DFT results

Task: estimate the HSE06 result for Mg2Hg4Se5S in P1.
Answer: unit cell dimension a 7.396 angstrom, unit cell dimension b 7.427 angstrom, unit cell dimension c 7.429 angstrom, crystal density 6.369 g cm⁻³ and mean NN distance 2.573 angstrom

Q: What does PBEsol give for Pd7Ni in Fm-3m (nonmagnetic calculation)?
A: The unit cell dimension a is 7.666 angstrom, the crystal density is 11.85 g cm⁻³ and the mean NN distance is 2.710 angstrom.

Task: estimate the r2SCAN+D3(BJ) result for C10H18Br2N4S2Sn in P-1 (at 0.5 GPa).
Answer: unit cell dimension a 6.811 angstrom, unit cell dimension b 7.153 angstrom, unit cell dimension c 8.579 angstrom, crystal density 2.252 g cm⁻³, mean NN distance 1.215 angstrom and distance from carbon to the closest atom in its first coordination shell 1.073 angstrom
Experiment gives C10H18Br2N4S2Sn (P-1) a = 8.641, b = 7.236, c = 7.337 Å (293 K, X-ray diffraction, on the paper's own axes).

Q: What does PBEsol give for Sr4CaO5 in I4/m?
A: The unit cell dimension a is 8.006 angstrom, the unit cell dimension c is 5.077 angstrom, the crystal density is 4.803 g cm⁻³ and the mean NN distance is 2.481 angstrom.